Computed values

When BaZnIn3 (space group I4mm) is calculated with r²SCAN+rVV10, the atomic volume is 26.9 Å^3/atom.

We ran DFT-PBEsol on orthorhombic chromium nickel molybdenum boride CrNi<sub>3</sub>Mo<sub>4</sub>B<sub>4</sub> (space group Aem2, orthorhombic) and found that its atomic volume is 10.4 Å^3/atom.

When cubic barium tin titanium oxide Ba<sub>2</sub>SnTiO<sub>6</sub> (space group Fm-3m, cubic) is calculated with MACE-MPA-0 (machine-learned potential), the atomic volume is 13.8 Å^3/atom.

When tetragonal Mg-Sc-Hf compound MgScHf (space group P4/nmm, tetragonal) is calculated with DFT-PBEsol, the atomic volume is 22.2 Å^3/atom.

We ran DFT-r2SCAN on TlAsTe2 (space group R-3m) and found that its atomic volume is 30.9 Å^3/atom.

When Zr3Ru2Si4 (space group C2/m) is calculated with DFT-r2SCAN, the atomic volume is 16.4 Å^3/atom.

We ran DFT-HSE06 on tetragonal CaPbTeS (space group P4/mmm, tetragonal) and found that its atomic volume is 29.6 Å^3/atom.

We ran DFT-PBEsol on Al2Ga2Se3S2 (space group Cm) and found that its atomic volume is 19.7 Å^3/atom.

We ran DFT-r2SCAN on beta-molybdenum digermanide (space group I4/mmm, tetragonal) and found that its atomic volume is 15.0 Å^3/atom. In experiments on MoGe2 (Pnma), the volume is 15.65 Å³/atom (diffraction).

We ran B3LYP+SOC on CuInSeS (space group P1) and found that its atomic volume is 24.5 Å^3/atom.

When triclinic Mg<sub>3</sub>Zn<sub>4</sub>CdS<sub>2</sub>Se<sub>2</sub>Te<sub>4</sub> (space group P1, triclinic) is calculated with DFT-r2SCAN, the atomic volume is 26.8 Å^3/atom.

When monoclinic NbNO (space group C2/m, monoclinic) is calculated with MACE-MPA-0 (machine-learned potential), the atomic volume is 14.2 Å^3/atom. In the lab, NbNO (P21/c) shows a volume of 10.65 Å³/atom (diffraction).

When hexagonal Zr<sub>4</sub>GeC<sub>2</sub>S (space group P-6m2, hexagonal) is calculated with DFT-r2SCAN, the atomic volume is 16.1 Å^3/atom.

When monoclinic magnesium cadmium telluride MgCd<sub>2</sub>Te<sub>3</sub> (space group Cc, monoclinic) is calculated with DFT-r2SCAN, the atomic volume is 34.7 Å^3/atom.

When hexagonal Zr<sub>4</sub>SnC<sub>2</sub>Sb (space group P-6m2, hexagonal) is calculated with DFT-PBEsol, the atomic volume is 17.5 Å^3/atom.

When orthorhombic YSc<sub>2</sub>CuAl<sub>3</sub>Ge<sub>2</sub> (space group Amm2, orthorhombic) is calculated with MACE-MPA-0 (machine-learned potential), the atomic volume is 18.0 Å^3/atom.

We ran HSE06+D3 on monoclinic Sc<sub>2</sub>Sb<sub>2</sub>SeS<sub>5</sub> (space group Pm, monoclinic) and found that its atomic volume is 24.0 Å^3/atom.

We ran DFT (LDA) on orthorhombic SnGeS<sub>2</sub>Se<sub>2</sub> (space group P222, orthorhombic) and found that its atomic volume is 26.1 Å^3/atom.

When monoclinic ZrW<sub>2</sub>O<sub>8</sub> (zirconium tungstate) (space group C2/c, monoclinic) is calculated with PET-MAD-S 1.6 (machine-learned potential), the atomic volume is 12.8 Å^3/atom. Experiment gives ZrW2O8 (P213) a volume of 17.44 Å³/atom (diffraction).

We ran rev-vdW-DF2 on monoclinic Sb<sub>2</sub>AsSe<sub>2</sub> (space group C2/m, monoclinic) and found that its atomic volume is 26.2 Å^3/atom.

We ran DFT-r2SCAN on trigonal Ca<sub>3</sub>Cu<sub>6</sub>As<sub>3</sub>SbP<sub>2</sub> (space group P31m, trigonal) and found that its atomic volume is 19.2 Å^3/atom.

When Cs3RbPd2H4 (space group Amm2) is calculated with MACE-MPA-0 (machine-learned potential), the atomic volume is 26.8 Å^3/atom.

We ran DFT-r2SCAN on monoclinic Ti<sub>2</sub>Pt<sub>2</sub>S<sub>5</sub>O<sub>3</sub> (space group Cm, monoclinic) and found that its atomic volume is 15.5 Å^3/atom.

When monoclinic magnesium aluminum gallium oxide MgAlGaO<sub>4</sub> (space group Cm, monoclinic) is calculated with SevenNet-0 (machine-learned potential), the atomic volume is 10.1 Å^3/atom.

When YSi2 (space group Fddd) is calculated with PET-OMAD-S (machine-learned potential), the atomic volume is 18.7 Å^3/atom. When YSi2 (P6/mmm) is measured, the volume is 17.71 Å³/atom (diffraction).

When orthorhombic Bi<sub>2</sub>Se<sub>2</sub>Te (space group Immm, orthorhombic) is calculated with r²SCAN+rVV10, the atomic volume is 33.4 Å^3/atom. In experiments on Bi2Se2Te (R-3m), the volume is 29.43 Å³/atom (diffraction).

We ran SevenNet-0 (machine-learned potential) on tetragonal titanium iridium oxide TiIrO<sub>4</sub> (space group I4<sub>1</sub>md, tetragonal) and found that its atomic volume is 11.0 Å^3/atom.

When As9Se2S4 (space group P-1) is calculated with r²SCAN+D3(BJ) (remark: doubtful: the cells may differ in a second way, such as a distortion that only some of them made, so their differences needn't come from the stated change), the atomic volume is 21.1 Å^3/atom.

When orthorhombic Sc<sub>4</sub>SnSe<sub>2</sub>S (space group Imma, orthorhombic) is calculated with PET-MAD-S 1.6 (machine-learned potential), the atomic volume is 21.2 Å^3/atom.

We ran HSE12 on MgTe (space group Fm-3m) and found that its atomic volume is 26.0 Å^3/atom. Experimentally, MgTe (P63mc) has a volume of 33.00 Å³/atom (diffraction).

When rhombohedral cesium rubidium silver arsenide CsRb<sub>2</sub>Ag<sub>3</sub>As<sub>2</sub> (space group R-3m, rhombohedral) is calculated with WC, the atomic volume is 29.5 Å^3/atom.

When monoclinic Hg<sub>8</sub>Zn<sub>4</sub>Se<sub>6</sub>Te<sub>3</sub>S<sub>3</sub> (space group Cm, monoclinic) is calculated with PET-MAD-S 1.6 (machine-learned potential), the atomic volume is 27.7 Å^3/atom.